HSE06 run on Cs2K2HgBi2 [R-3m] finished: computed energy band gap = 0.91 eV
r2SCAN+rVV10 run on LiPbAcTe3 [P2_1/m] finished: computed energy band gap = 1.70 eV
r²SCAN run on V2WGe6 [C222] finished: computed energy band gap = 0.00 eV
r²SCAN run on BaMgZn [P2_1/c] finished: computed energy band gap = 0.00 eV
r2SCAN+rVV10 run on Ba3Y3ScTe8 [R-3m] finished: computed energy band gap = 0.00 eV
HSE06 run on C17H15NO4 [P1] finished: computed energy band gap = 3.50 eV
HSE06 run on Ra3YbNb2O9 [P-3m1] finished: computed energy band gap = 0.66 eV
HSE06 run on TlFeHfS3 [Cmcm] finished: computed energy band gap = 0.00 eV
r²SCAN run on SrSnO3 [C222_1] finished: computed energy band gap = 2.82 eV; vs experiment: SrSnO3 (Pnma): band gap 3.9 eV (powder, 295 K, UV-Vis-NIR reflectance)
r2SCAN+U run on Tl2GaNp3O12 [P-1] finished: computed energy band gap = 1.38 eV
r²SCAN run on Y3Mg2Au3Cd [Amm2] finished: computed energy band gap = 0.00 eV
r²SCAN run on WMn4Al3 [P4/mmm] finished: computed energy band gap = 0.00 eV
r²SCAN run on Sr3Pd4Ga4 [I-43m] finished: computed energy band gap = 0.00 eV
r2SCAN+U run on CuFeAlO4 [P2_1] finished: computed energy band gap = 0.89 eV
HSE06 run on K3Nb3O6(BO3)2 [P31m] finished: computed energy band gap = 3.92 eV
HSE06 run on Fr2YCuCl6 [Fm-3m] finished: computed energy band gap = 4.45 eV
HSE06 run on NaSr2WO6 [P21/c] finished: computed energy band gap = 0.84 eV
HSE06 run on Na2PmPuTe4 [P2/m] (remark: 4f levels left out) finished: computed energy band gap = 1.74 eV
HSE06 run on Ni2PdSe6 [C2/m] finished: computed energy band gap = 0.00 eV
HSE06 run on RbNaLiBr3 [C2/m] finished: computed energy band gap = 5.36 eV
HSE06 run on La3CuGeSe7 [P63] finished: computed energy band gap = 2.15 eV; vs experiment: band gap 2.0 eV (hexagonal, approximate value)
r²SCAN run on YRhGe3 [Pmn21] finished: computed energy band gap = 0.00 eV
HSE06 run on Ca(ClO4)2·4H2O [P-1] finished: computed energy band gap = 7.69 eV
r2SCAN+rVV10 run on Rb2Ba(SeO3)2 [R-3m] finished: computed energy band gap = 4.37 eV
r²SCAN run on SrPd4GaSn2 [R-3m] finished: computed energy band gap = 0.00 eV
r2SCAN+rVV10 run on SnAs2 [Pa-3] finished: computed energy band gap = 0.00 eV
HSE06 run on C8H10Br2N6Zn [P-1] finished: computed energy band gap = 3.80 eV
HSE06 run on Cd5TeS4 [P3m1] finished: computed energy band gap = 0.56 eV; vs experiment: CdS0.8Te0.2 (alloy, wurtzite, P63mc): optical gap 2.0 eV (film, direct allowed transition, optical transmission)
r2SCAN+rVV10 run on N2S3O [Cc] finished: computed energy band gap = 2.33 eV
r²SCAN run on ZrNb5C4 [C2/m] finished: computed energy band gap = 0.00 eV
HSE06 run on CaMoO3 [P-1] finished: computed energy band gap = 1.39 eV
HSE06 run on KCaCuH4 [P2_1/m] finished: computed energy band gap = 3.79 eV